DFT results

K2NiF4-type dicalcium silicate, +0.8% uniaxial strain along [110]; GGA-PBEsol; cell volume per atom: 10.6 Å³/atom [expt.: unstrained Ca2SiO4 (P21/c): volume 12.33 Å³/atom (diffraction)]
CsKLi2O2 (#8); HSE; cell volume per atom: 18.2 Å³/atom